Computed values

With SOGGA11, we obtain for SrBeSbH (space group P3m1) a volume per atom of 20.3 Å³ per atom. With BEEF-vdW, we obtain for Hf3TaC4 (space group No. 139) a volume per atom of 12.2 Å³ per atom. With MS-B86bl, we obtain for HfVB2 (space group No. 38) a volume per atom of 11.0 Å³ per atom. Calculations on LaCuS2 (space group P-421m) with HSE06 yield a volume per atom of 23.5 Å³ per atom. In experiments on LaCuS2 (P21/c), the volume is 20.70 Å³/atom (diffraction).